Calculated properties

crystal & symmetry & case & functional & remark & result & measured \\
\hline
Ti$_{2}$WAl$_{9}$ & Fmmm, No. 69 & - & OFR2 & doubtful: it includes the strain energy of another functional's geometry & ΔH$_{f}$ -0.35 eV per atom & - \\
AlGeSe & C2/m, No. 12 & - & PET-OMat-S+D3(BJ) (machine-learned potential) & - & B$_{0}$ 35 GPa & - \\
MgCd$_{2}$SSe$_{2}$ (100) surface & Cmc2$_{1}$, No. 36 & 6.3 Å film & r2SCAN+D4 & - & IP 6.40 eV & - \\
LaRh$_{2}$P$_{2}$ & Fmmm, No. 69 & substitutional Te on the P site (Te$_{\mathrm{P}}$) (4-fold site), 1 in 12 & DFT-PBEsol & - & energy of substitution 2.10 eV & - \\
SrNiTeO$_{6}$ & P312, No. 149 & - & DD-r2SCANH & - & theoretical widest band gap in the vicinity of the Fermi level 4.006 eV; theoretical HOMO-LUMO gap 4.006 eV & - \\
Ti2PBi & P63/mmc & (11-20) surface, 5.4 Å film & DFT-HSE06 & - & DOS within ~0.2 eV of E$_{F}$ 0.185 states/eV per atom & - \\
Ni$_{2}$Pt$_{2}$TiSi$_{3}$ & P2, No. 3 & - & DFT-r2SCAN & - & ΔH$_{f}$ -0.47 eV per atom & - \\
Mg4Pt2PdAg & R-3m & (11-20) surface, 11.2 Å film & DFT-HSE06 & doubtful: it includes the strain energy of another functional's geometry & surface energy γ 1.11 J/m² & - \\
RuIr3Co3 & P63/m & Cu substituting for Ru, 1 in 4 & DFT-PBEsol & doubtful & net magnetic moment of the simulation cell (spin only) 15.29 μ_B & - \\
Mg$_{6}$Pt$_{5}$Ag (001) surface & P2/m, No. 10 & 13.7 Å film & DFT-HSE06 & - & DOS within ~0.2 eV of E$_{F}$ 0.236 states/eV per atom & - \\
germanous oxide & Imm2, No. 44 & sheet, 2 layers & DFT (LDA) & - & direction-averaged hole mass m$_{h}$ (harmonic mean) 2.606 m_e & - \\
Al2NP & R3m & (11-20) surface, 6.9 Å film & DFT-HSE06 & - & theoretical energy band gap 2.24 eV & - \\
Zr5NO2 & C2/c & (100) surface, 10.1 Å film & r2SCAN+rVV10 & - & DOS within ~0.2 eV of E$_{F}$ 0.828 states/eV per atom & - \\
BiSbSeTe2 & Cm & sheet, 2 layers & SG4 & doubtful & IP 4.86 eV & - \\
β-tungsten diphosphide & - & substitutional Sb on the W site (Sb$_{\mathrm{W}}$), 1 in 12 & DFT-PBEsol & - & length of lattice vector a 3.200 Å; b-axis length 11.19 Å; cell length c 4.989 Å; ⟨d⟩ from the doped site to its 7 NNs 2.680 Å; volume change per atom 2.893 % & - \\
Ti$_{2}$TaGe$_{6}$ & C222, No. 21 & - & r2SCAN+rVV10 & - & DOS within ~0.4 eV of E$_{F}$ 0.323 states/eV per atom & - \\
CdZn$_{3}$S$_{2}$Te$_{2}$ (11$\bar{2}$0) surface & P3m1, No. 156 & 8.3 Å film & DFT-r2SCAN & - & surface energy γ 0.28 J/m² & - \\
CrVO4-type aluminium orthophosphate & - & - & DFT-r2SCAN & - & length of lattice vector a 5.109 Å; b-axis length 7.568 Å; cell length c 5.994 Å & - \\
FePt$_{4}$Pd & - & (101) film, about 11 Å thick, with Co for the outermost Pt & HSE12s & - & DOS within ~0.2 eV of E$_{F}$ 0.384 states/eV per atom; spin polarisation in the vicinity of the Fermi level -29.37 %; maximum atom-resolved spin moment 3.679 μ_B & - \\
Mg$_{4}$IrRh$_{3}$ & R$\bar{3}$m, No. 166 & - & SevenNet-l3i5 (machine-learned potential) & without LO-TO splitting & highest-frequency Γ mode without LO–TO splitting 307 cm^-1 & - \\
BaSr2Pd2 & Cmc21 & (100) surface, 6.7 Å film & vdW-DF3-opt2 & - & DOS within ~0.2 eV of E$_{F}$ 0.748 states/eV per atom & - \\
NiAgCu$_{3}$ (11$\bar{2}$0) surface & R3m, No. 160 & 3.9 Å film & PBEsol+DMFT & - & highest long-lived on-site d-electron moment in the paramagnetic (PM) phase 0.640 μ_B; highest instantaneous on-site magnetic moment of the d electrons 1.019 μ_B; mass enhancement factor 2.591 & - \\
BeCdHg$_{3}$S$_{5}$ & P1, No. 1 & - & SevenNet-0 (machine-learned potential) & - & ΔH$_{f}$ -0.38 eV per atom & - \\
Fe$_{8}$Pt (100) surface & I4/mmm, No. 139 & 4.3 Å film & HISS & - & DOS within ~0.2 eV of E$_{F}$ 0.324 states/eV per atom; spin polarisation in the vicinity of the Fermi level -2.58 %; maximum atom-resolved spin moment 3.319 μ_B & - \\
L12 TiPt$_{3}$ (311) surface & - & 5.9 Å film & MEAM (force field) & - & surface energy γ 2.71 J/m² & - \\
zirconium(IV) fluoride & P2$_{1}$/c, No. 14 & - & DFT-HSE06 & - & separation of the closest pair of atoms 2.036 Å & - \\
ScCrO$_{4}$ (110) surface & I4$_{1}$/amd, No. 141 & 9.5 Å film & TASK & - & maximum atom-resolved spin moment 1.852 μ_B & - \\
Y3Sb2Te & P-3m1 & - & DFT-PBEsol & without LO-TO splitting & highest-frequency Γ mode without LO–TO splitting 181 cm^-1 & - \\
Cu3Au-type PtCu$_{3}$ (111) surface & - & 4.2 Å film & AM05 & - & workfunction 5.08 eV & - \\
TaV$_{2}$Ga & P4/mmm, No. 123 & substitutional Pb on the Ga site (Pb$_{\mathrm{Ga}}$), 1 in 8 & DFT-PBEsol & - & energy of substitution 1.75 eV & - \\
chalcopyrite ZnGeP2 & I-42d & Se substituting for Zn, 1 in 8 & DFT-HSE06 & - & theoretical widest band gap in the vicinity of the Fermi level 1.450 eV; theoretical HOMO-LUMO gap 1.450 eV & undoped ZnGeP2 (I-42d): band gap = 2.0 eV (single crystal, absorption edge and electroreflectance) \\
Be$_{2}$SeTe (110) surface & I$\bar{4}$2d, No. 122 & 9.5 Å film & DFT-r2SCAN & - & theoretical energy band gap 2.31 eV & - \\